Calculated properties

formula & symmetry & system & theory & remark & result & observed \\
\hline
zinc-blende AlP & F-43m & (110) surface, 7.7 Å film & GGA-PBEsol & - & E$_{surf}$ 0.98 J/m2 & - \\
Mg3ZnSe2S2 & Cmmm & - & WC & doubtful: it includes the strain energy of another functional's geometry & energy relative to the composition-weighted average of Mg$_3$ZnS$_4$ and Mg$_3$ZnSe$_4$ in their Cmmm forms 27.01 meV/atom & - \\
CaAl2PbSi & P3m1 & (11-20) surface, 4.3 Å film & GGA-PBE & - & E$_{surf}$ 0.56 J/m2 & - \\
TaMoS$_2$Se$_2$ & P3m1 & arsenic replacing sulfur (next to 3 Ta), site fraction 1/8 & optB88-vdW & doubtful: it includes the strain energy of another functional's geometry & energy of substitution 2.36 eV & - \\
Sr3Mg5AlSb6 & P31m & middle pair & GGA-PBEsol & doubtful & net spin magnetisation per cell 0.423 μ_B; largest local spin magnetic moment μ$_{spin}$ 0.015 μ_B; defect–defect interaction energy (negative if attractive) -0.094 eV & - \\
NiFe & P-6m2 & (11-20) surface, 6.2 Å film & GGA-PBEsol & - & vacuum work function 4.37 eV & - \\
hcp Ag & - & - & SCC-DFTB (tight binding) & - & volume 19.3 Å^3/atom & volume 17.81 Å³/atom (diffraction) \\
MgZnSe2 & - & (11-20) film, about 8 Å thick & HSE06@PBE & - & calculated band gap 3.38 eV & - \\